Simulation summary

| Formula | Space group | Theory | Volume per atom [Å^3/atom] | expt. |
|---|---|---|---|---|
| LaGaTe2 | P21/m | r2SCAN+rVV10 | 29.4 | - |
| RbSb | P212121 | r2SCAN+rVV10 | 41.9 | volume 42.17 Å³/atom (diffraction) |
| IrK12O48Rb6Tm5V12 | P-31m | DFT-r2SCAN | 16.1 | - |
| O3Y | C2/m | r2SCAN+rVV10 | 14.3 | - |
| Al3GaTe6 | P21 | r2SCAN+rVV10 | 33.2 | - |
| Ta3NbSi2 | Cmmm | DFT-r2SCAN | 16.1 | - |
| AgTaO3 | R-3c | DFT-PBEsol | 11.9 | AgTaO3 (R3c): volume 12.10 Å³/atom (diffraction) |
| Au5B2GePt9 | P31m | DFT (LDA) | 14.6 | - |